Within r2SCAN+U, Ni$_3$LiO$_6$ (space group C2/m, no. 12) is found to have a calculated band gap of 0.91 eV. Within DFT-HSE06, CuBiBaS$_3$ (space group P4/nmm, no. 129) is found to have a calculated band gap of 0.21 eV. Within HSEsol, CuAgCs$_2$Br$_6$ (space group I4/mmm, no. 139) is found to have a calculated band gap of 0.33 eV. Within DFT-r2SCAN, Be$_5$Ni$_2$Co$_3$ (space group P4/mmm, no. 123) is found to have a calculated band gap of 0.00 eV. Within DFT-PBE, VBaLiS$_4$ (space group Ama2, no. 40) is found to have a calculated band gap of 1.26 eV. Al$_2$RaSe$_4$ (space group C222, no. 21) was studied in HSEsol, where its calculated band gap equals 2.42 eV. Ta$_2$N (space group Pbcn, no. 60) (spin-paired calculation) was studied in DFT-r2SCAN, where its calculated band gap equals 0.00 eV. Experiment gives Ta2N (hexagonal, P63/mmc) a band gap of 0 eV (metallic, no gap). BiMg$_2$K$_2$Sb (space group P4/nmm, no. 129) was studied in an optimally tuned hybrid with spin-orbit coupling, where its calculated band gap equals 1.06 eV. Within r2SCAN+U, Mg$_4$Mn$_5$As$_6$O$_{24}$ (space group Pc, no. 7) is found to have a calculated band gap of 2.60 eV. Within G0W0 with spin-orbit coupling, Mg$_2$Tl$_3$F$_7$ (space group Cmmm, no. 65) is found to have a calculated band gap of 5.62 eV. PtMn (space group Pm$\bar{3}$m, no. 221) was studied in DFT-r2SCAN, where its calculated band gap equals 0.00 eV. When PtMn (P4/mmm) is measured, the band gap is 0 eV (metallic, no gap). GaO$_2$H (space group Pca2$_1$, no. 29) was studied in DFT-r2SCAN, where its calculated band gap equals 3.98 eV. In experiments on GaO2H (Pnma), the band gap is 4.9 eV (nanostructure, UV-vis absorption). Within r2SCAN+D4, LuOCl (space group R-3m) is found to have a calculated band gap of 4.99 eV. LuRb$_3$Br$_6$ (space group R$\bar{3}$c, no. 167) was studied in DD-r2SCANH with spin-orbit coupling, where its calculated band gap equals 7.53 eV. Na3Sc3Zr2Se10 (space group C2/m) (start: r²SCAN) was studied in GW (G0W0 from r2SCAN), where its calculated band gap equals 1.60 eV. Within DD-RSH-CAM with spin-orbit coupling, HT-InLi$_3$Br$_6$ is found to have a calculated band gap of 4.72 eV. Within DFT-HSE06, KTmS2 (space group R-3m) (remark: 4f levels left out) is found to have a calculated band gap of 3.34 eV. Within r2SCAN+rVV10, HoYO2Br2 (space group P4/n) (remark: 4f levels left out) is found to have a calculated band gap of 5.03 eV. Within DFT-HSE06, AgCs$_2$F$_5$ (space group P4/mmm, no. 123) is found to have a calculated band gap of 0.00 eV. Within DFT-HSE06, Li$_2$BeH$_7$N$_3$ (space group P1, no. 1) is found to have a calculated band gap of 5.66 eV. Within evGW0, RbCl (space group Pm-3m) is found to have a calculated band gap of 8.65 eV. In experiments on RbCl (rocksalt, Fm-3m), the band gap is 8.2 eV (80 K, direct, Γ15(3/2)-Γ1 interband threshold, optical absorption). Rb2PdCl4 (space group P4/mmm) was studied in DFT-HSE06, where its calculated band gap equals 3.24 eV. YScCl3 (space group C2/m) was studied in DFT-HSE06, where its calculated band gap equals 1.21 eV. Within DFT-HSE06, monoclinic Ga$_2$S$_3$ is found to have a calculated band gap of 2.99 eV. As measured, Ga2S3 (Cc) has a band gap of 3.2 eV.